Calculated properties

NaLiY2Se4 (space group Cm)
functional: SevenNet-l3i5 (machine-learned potential)
lowest optical phonon frequency at Γ (imaginary shown as negative): 63.89 1/cm

NbAg7 (space group Im-3m)
functional: PET-MAD-S 1.6 (machine-learned potential)
lowest optical phonon frequency at Γ (imaginary shown as negative): -49.41 1/cm

MgAlSi (space group P4/nmm)
functional: DFT (r2SCAN)
lowest optical phonon frequency at Γ (imaginary shown as negative): 136.5 1/cm

1T-rhodium ditelluride (space group P-3m1), (0001) biaxial strain, ε = -1.2%
functional: PET-MAD-S 1.6 (machine-learned potential)
lowest optical phonon frequency at Γ (imaginary shown as negative): 107.7 1/cm

ScIn2BN4 (space group P3m1)
functional: PET-MAD-S 1.6 (machine-learned potential)
lowest optical phonon frequency at Γ (imaginary shown as negative): -314.7 1/cm

wurtzite magnesium oxide (space group P6_3mc)
functional: DFT (PBE)
lowest optical phonon frequency at Γ (imaginary shown as negative): 186.8 1/cm
⟨ε_∞⟩: 2.982
observed: MgO (rocksalt, Fm-3m): electronic permittivity 2.94

wurtzite cadmium sulfide, biaxially strained by +3% in the (0001) plane, cell otherwise fixed
functional: CHGNet 0.3.0+D3(BJ) (machine-learned potential)
lowest optical phonon frequency at Γ (imaginary shown as negative): 63.79 1/cm

Pt7Au (space group Fm-3m)
functional: DFT (PBEsol)
lowest optical phonon frequency at Γ (imaginary shown as negative): 82.78 1/cm

CdO, sheet, on the lattice of SnO
functional: DFT (LDA)
lowest optical phonon frequency at Γ (imaginary shown as negative): 69.84 1/cm

PbSi3Ge4 (space group Amm2)
functional: SevenNet-0 (machine-learned potential)
lowest optical phonon frequency at Γ (imaginary shown as negative): 16.41 1/cm

antifluorite beryllium carbide
functional: DFT (PBEsol)
lowest optical phonon frequency at Γ (imaginary shown as negative): 647.9 1/cm

TaIr2NiSi4 (space group Pm)
functional: PET-OMat-S (machine-learned potential)
lowest optical phonon frequency at Γ (imaginary shown as negative): 69.43 1/cm

half-Heusler MnAuSb, at the lattice parameters of MnPtSb
functional: MACE-MPA-0 (machine-learned potential)
lowest optical phonon frequency at Γ (imaginary shown as negative): 137.2 1/cm

InTe (indium monotelluride) (space group P6_3/mmc)
functional: PBE+D3(BJ)
lowest optical phonon frequency at Γ (imaginary shown as negative): 12.84 1/cm

K3CuCr2O8 (space group P-3m1)
functional: DFT (PBEsol)
lowest optical phonon frequency at Γ (imaginary shown as negative): 55.88 1/cm

Pb2Sn4S3Se3 (space group P2/m)
functional: MACE-MPA-0 (machine-learned potential)
lowest optical phonon frequency at Γ (imaginary shown as negative): -81.60 1/cm

Ru4GeSi3 (space group R3)
functional: DFT (r2SCAN)
lowest optical phonon frequency at Γ (imaginary shown as negative): 153.1 1/cm

SrIn2As2 (space group P63/mmc), -3.6% uniaxial strain along [11-20], other dimensions held
functional: MACE-MPA-0 (machine-learned potential)
lowest optical phonon frequency at Γ (imaginary shown as negative): 30.82 1/cm

Ag2PbTe3 (space group Cc)
functional: MACE-MPA-0 (machine-learned potential)
lowest optical phonon frequency at Γ (imaginary shown as negative): 17.65 1/cm

beta-silicon nitride (space group P6_3/m), +1.2% [1-100] uniaxial strain
functional: DFT (PBE)
lowest optical phonon frequency at Γ (imaginary shown as negative): 176.8 1/cm
⟨ε_∞⟩: 4.282
mean long-wavelength refractive index: 2.069
observed: unstrained Si3N4 (P63/m): electronic permittivity 4; unstrained Si3N4 (β, P63/m): refractive index 2.05 (at 589 nm, in the basal plane)

ScMg2Se3F (space group P-6m2), -1.5% biaxial strain in the (0001) plane
functional: DFT (PBEsol)
lowest optical phonon frequency at Γ (imaginary shown as negative): 90.29 1/cm
⟨ε_∞⟩: 7.940
mean long-wavelength refractive index: 2.818

cristobalite-type boron phosphate (space group I-4)
functional: DFT (PBE)
lowest optical phonon frequency at Γ (imaginary shown as negative): 217.2 1/cm
⟨ε_∞⟩: 2.591
mean long-wavelength refractive index: 1.610
extraordinary minus ordinary refractive index: 0.006
observed: electronic permittivity 2.7 (tetragonal I-4, single crystal, in the basal plane, 300 K, FTIR reflectivity), refractive index 1.597 (high-cristobalite type, at 589 nm, mean index), size of the birefringence 0.0056 (at 589 nm)

InGaN2 (space group P3m1), -0.75% biaxial strain in the (0001) plane
functional: DFT (r2SCAN)
lowest optical phonon frequency at Γ (imaginary shown as negative): 102.2 1/cm

NbRu (space group P4/mmm), at 6 GPa
functional: DFT (PBE)
lowest optical phonon frequency at Γ (imaginary shown as negative): 141.0 1/cm